As measured, unstrained GaS (P63/mmc) has a smallest direct gap of 3.05 eV. β-gallium(II) sulfide (P6₃/mmc, hexagonal) (shear strain of +1.2% between the [1-100] and [0001] directions) was studied in evGW0@r²SCAN, where its calculated min. direct gap equals 3.372 eV.
orthorhombic Na₂AgP (Cmcm, orthorhombic) was studied in PBEsol (remark: doubtful), where its static k value equals 19.7.
In experiments on unstrained TiO2 (anatase, I41/amd), the smallest direct gap is 3.5 eV. baddeleyite-type TiO2 (P21/c) (+3% biaxial strain in the (001) plane, other dimensions held) was studied in B3PW91, where its calculated min. direct gap equals 4.218 eV.
hexagonal TiCoSi (P-62m, hexagonal) (+2.4% [11-20] uniaxial strain) was studied in HISS, where its lowest optical phonon frequency at Γ (imaginary shown as negative) equals 81.15 cm⁻¹.
YZr2Rh2Pt (I4/mmm) was studied in HSE06, where its formation energy per atom equals -1.05 eV/atom.
Within HSE06, orthorhombic Cs₂KRbAu₄Se₄ (Imm2, orthorhombic) is found to have a calculated min. direct gap of 2.887 eV.
half-Heusler MnCoTe (ε = +3% along [111], all other strain components zero) was studied in TPSS, where its density of electronic states g(E) within roughly 0.2 eV on either side of the Fermi level equals 0.468 states/eV per atom, its average band velocity magnitude at EF equals 4.184 10⁵ m/s, its spin polarisation of the electronic states near the Fermi level equals 99.22 % and its maximum spin magnetic moment on a single atom equals 3.641 μB.
Within HSE06, rhombohedral SrAu₂Ga (R-3m, rhombohedral) is found to have a lowest optical phonon frequency at Γ (imaginary shown as negative) of 61.07 cm⁻¹.